Computed values

Pd-Co-Sn compound Pd2CoSn [F-43m]; rev-vdW-DF2; net magnetization: 0.3 Bohr magnetons per atom
titanium molybdenum iron arsenide (TiMoFe2As4) [Pm], on the lattice of CrMoFe2As4; GGA-PBEsol; net magnetization: 0.3 Bohr magnetons per atom
Pd-Ru-Sn compound PdRu6Sn4 [P3m1], at 6 GPa; DFT-LDA; net magnetization: 0.0 Bohr magnetons per atom
Pt-Pd-Fe compound Pt3PdFe4 [P4mm]; DFT-LDA; net magnetization: 1.5 Bohr magnetons per atom
strontium copper fluoride (Sr2CuF6) [Cmce], -0.5% uniaxial strain along [100]; GGA-PBEsol; net magnetization: 0.1 Bohr magnetons per atom
FeCr2Te4 [C2/m]; r2SCAN meta-GGA; net magnetization: 1.2 Bohr magnetons per atom
OsTe2Br12 [C2/m]; r2SCAN meta-GGA; net magnetization: 0.1 Bohr magnetons per atom
inverse Heusler Mn2CoAl; HSE12 (remark: doubtful); net magnetization: 0.5 Bohr magnetons per atom [experiment: saturation moment per atom 0.4875 μB (polycrystal, 5 K, SQUID)]
Hf-Fe-Ir compound Hf4Fe3Ir [P4/mmm]; r2SCAN meta-GGA; net magnetization: 0.2 Bohr magnetons per atom
Sc-Fe-In compound Sc3FeIn [Pm-3m], on the lattice of La3FeIn; PBEsol+SOC; net magnetization: 0.0 Bohr magnetons per atom
cobalt nickel tin silicide (Co6NiSn2Si2) [P3m1]; GGA-PBEsol; net magnetization: 0.2 Bohr magnetons per atom
Fe3Cu [Pm-3m]; r2SCAN meta-GGA; net magnetization: 2.1 Bohr magnetons per atom
V-Co compound VCo3 [I4/mmm]; DFT-LDA; net magnetization: 0.5 Bohr magnetons per atom
vanadium manganese silicide (VMn2Si) [P4/mmm], +1.5% biaxial strain in the (001) plane; vdW-DF2; net magnetization: 0.2 Bohr magnetons per atom
BaFeS2O8 [P-3m1], +1.5% uniaxial strain along [0001]; vdW-DF; net magnetization: 0.3 Bohr magnetons per atom
Fe6GaTl [P4/mmm], +0.75% biaxial strain in the (001) plane; r2SCAN meta-GGA; net magnetization: 1.9 Bohr magnetons per atom